Computed values

- cubic BAs (F-43m), +1.6% biaxial strain in the (111) plane: GW (G₀W₀@PBE) calculated lowest direct band-gap energy E_dir 3.877 eV [expt.: unstrained BAs (zinc blende, F-43m): smallest direct gap 4.12 eV (300 K, spectroscopic ellipsometry)]